Simulation summary

HfS2Br2 (space group P-1)
functional: PET-MAD-S 1.6+D3(BJ) (machine-learned potential)
Voigt–Reuss–Hill shear modulus: 13.21 GPa
Young's modulus (Voigt–Reuss–Hill average): 33.00 GPa
Poisson's ratio (Voigt–Reuss–Hill average): 0.249

BaLaZnNbO6 (space group P1)
functional: r2SCAN meta-GGA
computed band-gap energy: 3.64 eV

In2GaNSb2 (space group P3m1), under biaxial strain of +3% in the (11-20) plane, other dimensions fixed
functional: OFR2
computed band-gap energy: 0.00 eV

MgCdZnTe3 (space group Imm2)
functional: PET-MAD-S 1.6 (machine-learned potential)
remark: without LO-TO splitting
highest optical phonon frequency at Γ: 279 cm-1

Ba3Sc2Cu2O5S2 (space group I4/mmm), uniaxial [001] strain of -1.5%
functional: r2SCAN+D3(BJ)-ATM
energy difference ΔE with respect to the unstrained lattice: 0.874 meV per atom
σ_uniaxial (tensile > 0): -1.143 GPa

ordered Rb0.5Na0.5TlSi (space group P4mm)
functional: HSE06 hybrid DFT
remark: doubtful: it includes the strain energy of another functional's geometry
E_form: 0.24 eV/atom

ordered Cd0.75Zn0.25O (space group P-43m), (110)-plane biaxial strain: -0.5%
functional: HSE06 hybrid DFT
computed minimum direct band gap: 1.215 eV
energy difference ΔE with respect to the unstrained lattice: 0.342 meV per atom
average in-plane stress (tensile positive): -0.724 GPa
lab value: unstrained Cd0.75Zn0.25O (alloy, Fm-3m): optical gap 2.8 eV

NbFeSb (space group F-43m), (001)-plane biaxial strain: -1%
functional: PET-MAD-S 1.6 (machine-learned potential)
mean κ_lat (T = 300 K): 29.18 W/m-K
κ_ph(300 K) perpendicular to the c axis: 29.14 W/m-K
c-axis lattice thermal conductivity at 300 K: 29.27 W/m-K
average lattice thermal conductivity of the isotopically pure crystal at 300 K: 29.49 W/m-K
lab value: unstrained NbFeSb (F-43m): thermal conductivity 17.3 W/(m K) (polycrystal, 99% dense, 295 K, less the electrons' part, laser flash)